First-principles data

DFT-PBE predicts that Fe₃Si₃P [Pnma] has a magnetic moment per atom of 0.25 Bohr magnetons per atom.
DFT-r2SCAN gives rubidium potassium nickel oxide (Rb₂K₂Ni₂O₅) [P2₁/c] a magnetic moment per atom of 0.00 Bohr magnetons per atom.
In experiments on Co2FeSi (Fm-3m), the saturation moment per atom is 1.48 μB (1.8 K, SQUID magnetometry). DFT-PBE predicts that Co2FeSi [Fm-3m] has a magnetic moment per atom of 1.30 Bohr magnetons per atom.
DFT-PBEsol gives rutile vanadium dioxide [P4₂/mnm] (same cell size and shape as TiO₂) a magnetic moment per atom of 0.33 Bohr magnetons per atom.
DFT-PBEsol gives an atomically thin sheet of CrMnS₂Br₂ (same cell size and shape as CoCrS₂Br₂) a magnetic moment per atom of 1.00 Bohr magnetons per atom.
DFT-PBE predicts that Fe3CoNi8 [P2/m] (+0.75% uniaxial strain along [001]) has a magnetic moment per atom of 1.27 Bohr magnetons per atom.
DFT-PBEsol gives lanthanum bismuth iron oxide (LaBiFe₂O₆) [R3] ((0001) in-plane biaxial strain of -1.6%) a magnetic moment per atom of 0.60 Bohr magnetons per atom.
rSCAN gives tin zirconium rhenium selenide (SnZrReSe₆) [P3m1] a magnetic moment per atom of 0.30 Bohr magnetons per atom.
DFT-PBE gives Fe₃Pt₃Pd₂Ni₄ intermetallic [Pmm2] (sheared by +1.12% between the [010] and [100] axes) a magnetic moment per atom of 1.15 Bohr magnetons per atom.
DFT (LDA) predicts that NiO (nickel oxide) [R3̄m] (uniaxial strain ∥ [0001]: +2.4%) has a magnetic moment per atom of 0.00 Bohr magnetons per atom.
AM05 predicts that V₂HgP₄O₁₄ [P1̄] (under biaxial strain of -3% in the (010) plane, other dimensions fixed) has a magnetic moment per atom of 0.14 Bohr magnetons per atom.
optB88-vdW predicts that Fe₂CsSiAs [I4mm] (FM state) has a magnetic moment per atom of 0.48 Bohr magnetons per atom.
DFT (LDA) predicts that Mn₃CoNi₈ intermetallic [P4/mmm] (sheared by +3.38% between the [001] and [100] axes) has a magnetic moment per atom of 0.94 Bohr magnetons per atom.
Experimentally, Fe3Ge (Pm-3m) has a saturation moment per atom of 1.65 μB (cubic). DFT-PBE gives iron germanide (Fe₃Ge) [Pm3̄m] a magnetic moment per atom of 1.60 Bohr magnetons per atom.
DFT-PBEsol gives ordered Cu₂Ge₀.₅Si₀.₅O₄ [I4̄] a magnetic moment per atom of 0.21 Bohr magnetons per atom.
DFT-PBEsol gives Fe₂SbTe [P6̄m2] (uniaxial strain ∥ [0001]: +1.6%) a magnetic moment per atom of 0.57 Bohr magnetons per atom.
DFT-PBE gives SrBeTiPb2 [P4/nmm] (remark: doubtful) a magnetic moment per atom of 0.31 Bohr magnetons per atom.
DFT-r2SCAN gives calcium chromium oxide (Ca₂Cr₂O₅) [Pbam] ((001) in-plane biaxial strain of +1%) (remark: not the ground state) a magnetic moment per atom of 0.67 Bohr magnetons per atom.
Experimentally, Fe3Al (Fm-3m) at ambient pressure has a saturation moment per atom of 1.3 μB. WC gives Fe3Al [Fm-3m] (at 2.5 GPa) a magnetic moment per atom of 1.41 Bohr magnetons per atom.
DFT-r2SCAN gives CuCo2 [P-6m2] a magnetic moment per atom of 1.16 Bohr magnetons per atom.
DFT-PBE gives manganese cobalt nickel phosphide (Mn₂CoNiP₂) [R3m] (pressurized to 6 GPa) a magnetic moment per atom of 1.17 Bohr magnetons per atom.
DFT-PBE gives cobalt gold indium phosphide (CoAu₂InP₇) [P2₁/m] a magnetic moment per atom of 0.00 Bohr magnetons per atom.
PBE+U predicts that lanthanum manganese iron oxide (La₄MnFe₃O₁₂) [P1̄] has a magnetic moment per atom of 0.05 Bohr magnetons per atom.
DFT-PBEsol predicts that ruthenium cobalt silicide (RuCo₃Si₄) [R3] has a magnetic moment per atom of 0.10 Bohr magnetons per atom.
DFT-PBE predicts that vanadium platinum nickel silicide (V₂PtNiSi₂) [R3m] has a magnetic moment per atom of 0.33 Bohr magnetons per atom.
SCAN predicts that WTi2VO8 [C222] (+1.2% uniaxial strain along [010]) has a magnetic moment per atom of 0.24 Bohr magnetons per atom.
r2SCANh gives ordered MnSe₀.₇₅Te₀.₂₅ [Pmm2] (uniaxial strain ∥ [100]: -3.6%) a magnetic moment per atom of 0.00 Bohr magnetons per atom.
DFT-PBEsol predicts that chromium hafnium zirconium nitride (Cr₃Hf₂ZrN₆) [Amm2] (sheared by +3% between the [010] and [100] axes) has a magnetic moment per atom of 0.64 Bohr magnetons per atom.
When SrRuO3 (orthorhombic perovskite, Pnma) is measured, the saturation moment per atom is 0.28 μB. DFT-PBE gives cubic SRO a magnetic moment per atom of 0.37 Bohr magnetons per atom.
DFT-PBE gives Mn₄CoBi₂ intermetallic [I4/mcm] a magnetic moment per atom of 2.20 Bohr magnetons per atom.
DFT-PBE predicts that Fe₂Co₂PtNi intermetallic [P4mm] (under biaxial strain of +3.6% in the (001) plane, other dimensions fixed) has a magnetic moment per atom of 1.69 Bohr magnetons per atom.
DFT (LDA) gives VW₃S₄Se₄ [P6̄m2] a magnetic moment per atom of 0.00 Bohr magnetons per atom.